Computed values

## 2H-MoSe2 (space group P63/mmc)
vdW-DF2 results
atomic volume: 23.5 Å³/atom

## B2 ScCu
DFT (PBE) results
atomic volume: 17.3 Å³/atom
measured: volume 17.26 Å³/atom (diffraction)

## rock-salt EuTe
PBE0 results
elastic stiffness constant C$_{33}$: 85.7 GPa
elastic stiffness constant C$_{44}$: 16.2 GPa
elastic stiffness constant C$_{66}$: 16.2 GPa
measured: C44 16.3 GPa (single crystal, 77.6 K, ultrasonic velocities)

## PdPb2 (space group I4/mcm)
revPBE+D3 results
atomic volume: 22.8 Å³/atom
measured: volume 22.95 Å³/atom (diffraction)

## CsCuS$_{6}$ (space group P$\bar{1}$, #2)
PBE+D3 results
atomic volume: 24.9 Å³/atom
measured: volume 25.24 Å³/atom (diffraction)

## beta-UO$_{3}$ (space group P2$_{1}$, #4)
revPBE results
remark: it relaxed far from the starting structure
a: 4.357 angstrom
b lattice parameter: 14.578 angstrom
lattice parameter c: 11.226 angstrom
β angle: 84.33 deg

## USi$_{2}$ (space group I4$_{1}$/amd, #141)
MS2 results
magnetic moment per atom: 0.00 μB per atom

## rock-salt AgF
DFT (r2SCAN) results
a: 4.921 angstrom
measured: a = 4.92 Å (rocksalt, 298 K)

## Cs$_{2}$CdGe$_{3}$S$_{8}$ (space group P2$_{1}$2$_{1}$2$_{1}$, #19), lattice parameters and atomic positions from r2SCAN+rVV10
r2SCANh results
calculated minimum direct band gap: 3.36 eV
measured: band gap 3.38 eV (orthorhombic)

## A15 Mo3Si (space group Pm-3n)
HSE06+D3 results
ΔH$_{f}$: -0.41 eV/atom
measured: formation enthalpy -125 kJ/mol (give or take 0.016, at 298 K, by combustion calorimetry)

## senarmontite (Sb$_{2}$O$_{3}$)
DFT (PBE) results
atomic volume: 19.4 Å³/atom
measured: volume 17.34 Å³/atom (diffraction)

## cubic AlSb
PBE0 results
calculated E$_{g}$: 2.40 eV
measured: band gap 1.65 eV (zincblende)

## spinel CdCr2S4 (space group Fd-3m)
PBE+D3 results
remark: D3 may have made this false
ε$_{s}$: 13.2
measured: static permittivity 9.79 (spinel, 300 K)

## 3R-CuGaO$_{2}$
PET-OMat, harmonic, on a structure that the potential relaxed and DFT didn't results
remark: without LO-TO splitting
maximum zone-center phonon frequency (no LO-TO splitting): 677 cm⁻¹
measured: highest zone-centre phonon 729 cm⁻¹ (rhombohedral delafossite, Raman spectroscopy)

## Cs$_{2}$Hg$_{6}$S$_{7}$ (space group P4$_{2}$nm, #102)
HSE06, corrected for spin-orbit coupling results
ΔH$_{f}$: -0.53 eV/atom

## enargite-type Cu$_{3}$PS$_{4}$, structure relaxed at the r²SCAN level
r2SCANh results
calculated E$_{g}$: 2.07 eV